First-principles data

Q: What does the study of a defect (r²SCAN, against HSE06's band edges) give for Mo substituting for Ta (MoTa) in Ta2Ba2O7 (space group Cmcm)?
A: The ΔHf of the defect at EF = E_VBM + Eg/2 in its most favorable growth limit is 0.13 eV.

Q: What does DFT-r2SCAN give for the (31-2) surface of Ga3NiZr2 (space group Cm) (nonmagnetic calculation)?
A: The surface energy γ is 1.64 J m⁻².

Q: What does DFT-r2SCAN give for the (0001) surface of Ba2Sr(PO4)2 (space group R-3m)?
A: The semilocal electron affinity χ = E_vac − EC is -2.05 eV and the E_vac − E_VBM (semilocal DFT) is 4.08 eV.

Task: estimate the r²SCAN+rVV10 result for V2ZrCaO8 (space group I-4m2).
Answer: crystallographic density Dx 4.01 g cm⁻³, E_compound − E_competing phases -23 meV/atom and atomisation energy per atom 6.51 eV/atom

Q: What does DFT-PBEsol give for the (11-22) surface of In3CuZr5 (space group P-62m)?
A: The surface energy γ is 1.63 J m⁻².

Q: What does r²SCANh give for RaMg7Zn24O32 (space group P1)?
A: The V/N is 12.0 Å3/atom.

Q: What does r²SCAN+U give for Fe2MgO4 (space group Fd-3m)?
A: The crystallographic density Dx is 4.38 g cm⁻³ and the E_compound − E_competing phases is 44 meV/atom.
Experiment gives it a density of 4.486 g/cm³ (spinel, high-temperature form, X-ray density).

Q: What does DFT (LDA) give for Ti5N2 (space group C2/c)?
A: The theoretical electronic band gap is 0.00 eV.

Q: What does r²SCAN+U give for FeNa2KO3 (space group Pnma)?
A: The elongation of the equilibrium crystal shape is 1.27, the degree of flatness of the equilibrium particle shape is 1.077, the percentage area of the main crystallographic form in the equilibrium habit is 30 %, the average surface energy γ_avg of the Wulff particle is 0.79 J m⁻², the formation energy of a 5 nm nanoparticle is -1.606 eV/atom and the Wadell sphericity of the Wulff polyhedron is 0.93.

Q: What does r²SCAN+rVV10 give for the (010) surface of SnZrO4 (space group P2/c)?
A: The surface energy γ is 1.65 J m⁻².

Task: estimate the DFT-r2SCAN result for InAuAg3 (space group Pnma).
Answer: crystallographic density Dx 11.54 g cm⁻³, E_compound − E_competing phases 44 meV/atom, atomisation energy per atom 2.96 eV/atom and Fermi-level density of states 0.32 per eV per atom

Task: estimate the DFT-HSE06 result for LiGeTaO5 (space group P21/c).
Answer: theoretical electronic band gap 5.56 eV

Task: estimate the an estimate of Ce³⁺'s light (r²SCAN+U ΔSCF and a learned potential's force constants, scaled to measurement) result for Sc2La2SrO7 (space group I4/mmm).
Answer: estimated photon energy of 5d → 4f emission from trivalent cerium 2.86 eV

Task: estimate the DFT-r2SCAN result for the (010) surface of InAu3Ca3 (space group Cmcm).
Answer: work function Φ 2.41 eV

Task: estimate the r²SCAN+D4 result for YSbSe3 (space group Pnma).
Answer: shear modulus G 22 GPa and Young modulus 55 GPa

Task: estimate the DFT-HSE06 result for MoCu2O4 (space group C2/c).
Answer: theoretical electronic band gap 2.35 eV